First-principles data

stannite-type Cu₂HgSnTe₄, (001) in-plane biaxial strain of +1.5% by r²SCAN0 → theoretical band gap Eg 1.19 eV
Al₃BN₂P₂ (P4̄m2) by DFT (LDA) → elastic tensor component C33 221.9 GPa, elastic tensor component C44 131.4 GPa, Hill-averaged Poisson ratio 0.232, empirically estimated Vickers hardness 15.15 GPa, speed of sound (longitudinal, polycrystalline) 9.770 km s⁻¹, aggregate shear-wave velocity VS 5.771 km s⁻¹
BaLaZn₂Si₂ (P3̄m1), (0001) in-plane biaxial strain of -2% by DFT-HSE06 → N(E) within ~0.2 eV of EF 0.450 states/eV per atom, energy difference ΔE with respect to the unstrained lattice 9.564 meV atom⁻¹, average in-plane stress (tensile positive) -3.217 GPa
ZnBr2 (P-3m1) by r²SCAN+D3(BJ) → min. optical phonon freq. at Γ (imag. as negative) 78.34 cm-1
Rb₂HfCl₆ (R3̄) by DFT-r2SCAN (remark: without LO-TO splitting) → highest Γ-point phonon frequency 334 cm-1
GaAl₂PBi₂ (P3m1) by DFT-r2SCAN → mass density 5.642 g/cc, mean nearest-neighbour distance 2.557 Å, lattice parameter a 4.295 Å, lattice constant c 10.55 Å, mean bond length between the Bi site and its 4 nearest neighbours 2.698 Å
Ba2CoAuN (P4/mmm) by rev-vdW-DF2 (remark: doubtful: it includes the strain energy of another functional's geometry) → enthalpy of formation -0.65 eV/atom
ordered Sc₀.₇₅Al₀.₂₅N (Pm3̄m), (001) in-plane biaxial strain of +3% by DFT-HSE06 → theoretical Eg (direct) 1.415 eV, energy difference ΔE with respect to the unstrained lattice 24.51 meV atom⁻¹, average in-plane stress (tensile positive) 11.55 GPa
Cs₂PdS₂ (Immm) by DFT-PBEsol → static εr 10.1
ordered Al₀.₂₅Ga₀.₇₅O (P1) by DFT-r2SCAN → electron effective mass m* 0.31 m_0
CdBeSSe (Pmn2₁), (001) in-plane biaxial strain of +2.4% by DFT-r2SCAN (remark: without LO-TO splitting) → highest Γ-point phonon frequency 535 cm-1
HfZrNbN₂ (R3m) by DFT (LDA) → enthalpy of formation -1.68 eV/atom
epsilon-InSe by HSEsol → theoretical band gap Eg 1.04 eV; vs experiment: band gap 1.31 eV (4 K, near-band-edge photoluminescence peak)
V₃Zn (Cmmm) by HSE12s → theoretical band gap Eg 0.00 eV
WVGe (P4/nmm) by MACE-MPA-0 (machine-learned potential) → frequency of the highest optical mode at Γ in the computed cell 292.8 cm-1
Ga3PAs2 (Imm2) by r²SCAN0 → theoretical band gap Eg 2.64 eV
HfTiSi (P4/nmm), ε_[110] = +0.8%, uniaxial by WC → N(E) within ~0.2 eV of EF 0.839 states/eV per atom
La4Se3S3 (Pmc21) by r²SCAN+SOC → mh* (harmonic average over directions) 0.601 m_0, enthalpy of mixing ΔH_mix from the Pnma end members La₂S₃ and La₂Se₃ 11.71 meV atom⁻¹
Ga₅AlPBi₅ (P3m1) by r²SCAN+SOC → average volume per atom 30.2 Å³/atom
Ca₄PAsO (I4mm) by mBEEF (remark: doubtful: the result may have an error that comes from the set-up or the analysis) → mh* (harmonic average over directions) 0.472 m_0
InZn (I41/amd), on the lattice of InSn by DFT-PBEsol → theoretical band gap Eg 0.00 eV
Cs₂TiBr₄Cl₂ (I4/mmm) by mTASK (remark: doubtful) → electron effective mass m* 3.41 m_0
Sr5MgSe5S (Cm) by PBEsol+D3(BJ) → theoretical band gap Eg 2.22 eV
Zn₂SnSiAs₄ (I4̄2m), (001) in-plane biaxial strain of -1.6% by DFT-HSE06 → theoretical Eg (direct) 0.846 eV, energy difference ΔE with respect to the unstrained lattice 4.264 meV atom⁻¹, average in-plane stress (tensile positive) -1.863 GPa